Formula  Space group  Case  Method  Remark  Result  expt.
2H-CdI2  P-3m1  -  PET-OMAD-S+D3(BJ) (machine-learned potential)  -  energy of formation -0.9 eV/atom  formation enthalpy = -48 kcal/mol (CdI2 type, 298 K)
monoclinic Hg4TiGeSe8  C2  -  PBEsol  -  mean electron mass 0.17 m_e  -
InAlO3  R3c  -  PBE+D3  doubtful  hole mass (harmonic mean over directions) 2.752 m_e  -
orthorhombic PdSeS  Pca2_1  -  PBEsol  -  bulk modulus 46 GPa  -
rocksalt magnesium monosulfide  Fm-3m  -  PBEsol  -  volume 18 Å³/atom  volume = 17.61 Å³/atom (diffraction)
rocksalt lead monoselenide  -  -  WC  -  calculated widest gap near the Fermi level 0.235 eV; calculated gap between filled and empty levels 0.235 eV  band gap = 0.28 eV (300 K)
tetragonal intermetallic CoPtAl2(110)  P4/mmm  thickness t = 4.2 Å  r2SCAN  -  density of states within about 0.2 eV of the Fermi level 0.508 states/eV per atom; spin polarisation near the Fermi level -13.53 %; largest spin moment on one atom 1.420 μB  -
CaCO  -  (100)-cut slab, about 9 Å thick, with silicon in place of the outermost carbon  PBE  -  calculated band gap 0.0 eV  -
NaS  Cmcm  Ca substituting for Na (site 2 of 2), under +1.5% of biaxial strain in the (11-20) plane, 25% Ca  r²SCANh  -  calculated gap between filled and empty levels 0.991 eV; net spin moment of the cell 0.997 μB; largest spin moment on one atom 0.300 μB  -
orthorhombic vanadium tungsten silicide VWSi4(010)  Cmmm  thickness t = 7.8 Å  LDA (VWN)  doubtful: it includes the strain energy of another functional's geometry  surface energy 2.6 J/m2  -
triclinic Sn2S3Se  P-1  neutral native Se interstitial, 24-atom supercell, referenced to the pure elements  LDA  -  defect formation energy 1.7 eV  -
PdNiGeSi  Pmm2  (110) surface, 7.0 Å film  r2SCAN  -  density of states within about 0.2 eV of the Fermi level 0.343 states/eV per atom  -